{"compound": "Hg2AsBr", "space_group": "P3m1", "method": "DFT-PBE", "DOS within ~0.2 eV of EF [states/eV per atom]": 0.148}
{"compound": "CaMgTa2N4", "space_group": "I-4m2", "method": "DFT-PBE", "volume [Å^3/atom]": 11.2}
{"compound": "ordered Hf0.5Zr0.5O2", "space_group": "P-4m2", "system": "-3% strain along [001], no Poisson relaxation", "method": "DFT-PBEsol", "remark": "without LO-TO splitting", "top zone-centre optical mode [cm-1]": 695}
{"compound": "ordered Sc0.5In0.5N", "space_group": "Fd-3m", "method": "DFT (r2SCAN)", "hole effective mass mh* harmonically averaged over directions [m0]": 0.634, "total energy with respect to the R-3m-ordered phase [meV/atom]": 2.797}
{"compound": "AgSbF2Br2", "space_group": "P4mm", "method": "rev-vdW-DF2", "DOS within ~0.2 eV of EF [states/eV per atom]": 0.090}
{"compound": "ordered MoTe0.5S1.5", "space_group": "Cm", "system": "under uniaxial strain of +3% in the [001] direction", "method": "optB88-vdW", "hole effective mass mh* harmonically averaged over directions [m0]": 0.848}
{"compound": "NiPdSi", "space_group": "F-43m", "method": "PW91", "DOS within ~0.2 eV of EF [states/eV per atom]": 0.659, "avg. Fermi velocity vF [10⁵ m/s]": 4.745}
{"compound": "AgO4I", "space_group": "I-42m", "system": "(001)-plane biaxial strain: +2%", "method": "HSE06+D3(BJ)", "calculated direct gap Eg,dir [eV]": 2.303}
{"compound": "HfC", "space_group": "P6_3mc", "method": "DFT-PBE", "volume [Å^3/atom]": 15.7}
{"compound": "Mo2Si5C7", "space_group": "R3m", "method": "PET-OMAD-S (machine-learned potential)", "K0 [GPa]": 217}
{"compound": "HfGeSi2O8", "space_group": "Pm", "system": "+3% equibiaxial strain in (010), other strain components zero", "method": "DFT-PBE", "effective mass of electrons [m0]": 0.46}
{"compound": "ordered Ge0.125Si0.875", "space_group": "P-4m2", "method": "DFT (r2SCAN)", "K0 [GPa]": 95}
{"compound": "CoNiCu2", "space_group": "P4mm", "method": "DFT-PBE", "E_f [eV atom⁻¹]": 0.05}
{"compound": "Ag11CuSn4", "space_group": "Fmm2", "method": "PBE+D3(BJ)", "calculated VBM–CBM gap [eV]": 0.00}
{"compound": "KLiNb2O6", "space_group": "R32", "system": "pressurized to 3 GPa", "method": "DFT-PBE", "calculated direct gap Eg,dir [eV]": 2.084}
{"compound": "WSSe", "space_group": "P-3m1", "system": "shear strain of +3% between the [1-100] and [11-20] directions", "method": "GLLB-SC", "calculated VBM–CBM gap [eV]": 1.13, "experiment": "WSSe (P3m1): optical gap = 1.84 eV (film, 1 layer, photoluminescence band centre)"}